Calculated properties

compound & symmetry & case & observed & functional & remark & result \\
\hline
PbF$_2$ (lead fluoride) & Fm$\bar{3}$m, No. 225 & biaxial ε$_∥$ = -2.4%, (001) plane & - & DFT-PBEsol & - & electron band mass 0.71 m_0 \\
Sc2GaAlN4 & R3m & at 9 GPa & - & DFT-PBE & - & length of lattice vector a 3.048 angstrom; unit-cell parameter c 29.63 angstrom; volumetric mass density 5.070 g/cm³; mean nearest-neighbour distance 2.131 angstrom; minimum first-shell coordination distance d$_{min}$ of Al 2.084 angstrom; d$_{max}$ from Al to its first coordination shell 2.085 angstrom \\
HgSrTe$_2$ & R$\bar{3}$m, No. 166 & - & - & PET-MAD-S 1.6 (machine-learned potential) & - & formation energy -0.9 eV atom⁻¹ \\
Be$_7$HgTe$_8$ & Pm, No. 6 & - & - & DFT-r2SCAN & - & electron band mass 0.27 m_0 \\
CdHg3S3Te & P3m1 & - & - & Stillinger-Weber (force field) & - & C44 20.74 GPa; Hill-averaged Poisson ratio 0.331; polycrystalline longitudinal sound velocity 3.482 km s⁻¹; shear sound speed (polycrystalline) 1.750 km s⁻¹; Debye temperature from elastic constants 195.1 K \\
Sn$_2$Cu$_3$Ni$_3$ & Pm, No. 6 & - & - & DFT-r2SCAN & - & formation energy -0.1 eV atom⁻¹ \\
Ga3AlO6 & R3 & - & Al0.5Ga1.5O3 (alloy, monoclinic beta, C2/m): band gap 5.15 eV (film, XPS energy loss onset) & DFT-HSE06 & - & theoretical band-gap energy 4.8 eV \\
hcp iridium & - & - & - & DFT (LDA) & doubtful & avg. Fermi velocity v$_F$ 5.457 10⁵ m/s \\